Computed values

Formula	Space group	Case	Functional	Result	experimental value
ω-titanium	-	-	r2SCAN	length of lattice vector a 4.570 Å; unit cell dimension c 2.825 Å; crystal density 4.667 g/cm³; avg. NN distance rNN 2.701 Å; average distance between Ti and its 11 nearest neighbours 2.898 Å	a = 4.627, c = 2.83 Å (polycrystal, X-ray diffraction); Ti (hcp, P63/mmc): density = 4.49 g/cm³
In₂Ba₃P₄	C2/c	-	r2SCAN	length of lattice vector a 14.07 Å; lattice constant b 10.91 Å; unit cell dimension c 7.127 Å	-
Pb₃SSeTe	P3m1	Bi incorporated on the Se sublattice (BiSe) (site 2 of 2), 1 in 6	r2SCAN	length of lattice vector a 4.412 Å; unit cell dimension c 21.62 Å; average distance from the impurity site to the 6 nearest atoms 3.174 Å; relative variation of the volume per atom 0.662 %	-
SrTa4O11	P6322	Ca substituting for Ta (site 2 of 2), 1 in 8	PBEsol	length of lattice vector a 6.363 Å; unit cell dimension c 12.46 Å; average distance from the impurity site to the 6 nearest atoms 2.235 Å; relative variation of the volume per atom 3.644 %	-
AlGa₃In₂As₆	P2	-	r2SCAN	length of lattice vector a 5.811 Å; lattice constant b 5.836 Å; unit cell dimension c 9.166 Å	-
Sn₃Y₂La₃	P6₃/mcm	Cd incorporated on the Sn sublattice (CdSn), 1 in 12	r2SCAN	length of lattice vector a 9.304 Å; unit cell dimension c 6.828 Å; average distance from the impurity site to the 11 nearest atoms 3.482 Å; relative variation of the volume per atom -0.055 %	-
Ba5Au2O8	I4/mmm	-	HSE06	length of lattice vector a 8.651 Å; unit cell dimension c 6.988 Å; crystal density 7.675 g/cm³; avg. NN distance rNN 2.259 Å; average distance between Ba and its 8 nearest neighbours 2.809 Å	-
Zn₄SeTe₃	P3m1	Al incorporated on the Zn sublattice (AlZn) (site 2 of 4), 6.25% Al	r2SCAN	length of lattice vector a 4.272 Å; unit cell dimension c 13.87 Å; average distance from the impurity site to the 4 nearest atoms 2.574 Å; relative variation of the volume per atom 1.047 %	-
Co3CuN	Pm-3m	C substituting for N, 1 in 8	r2SCAN	length of lattice vector a 3.727 Å; average distance from the impurity site to the 6 nearest atoms 1.861 Å; relative variation of the volume per atom 0.179 %	-
Ga₈Ag₃Y₃	C2/m	-	r2SCAN	length of lattice vector a 13.61 Å; lattice constant b 9.502 Å; unit cell dimension c 4.283 Å	-
YLi₂CsBr₆	P1	Cd incorporated on the Li sublattice (CdLi) (site 2 of 2), 1 in 6	HSE06	length of lattice vector a 7.285 Å; lattice constant b 7.757 Å; unit cell dimension c 8.075 Å; average distance from the impurity site to the 4 nearest atoms 2.969 Å; relative variation of the volume per atom 2.371 %	-
MoWSnS₆	-	free-standing 2D crystal	r2SCAN	length of lattice vector a 3.306 Å; lattice constant b 17.61 Å; distance between the outermost atomic planes 3.171 Å	-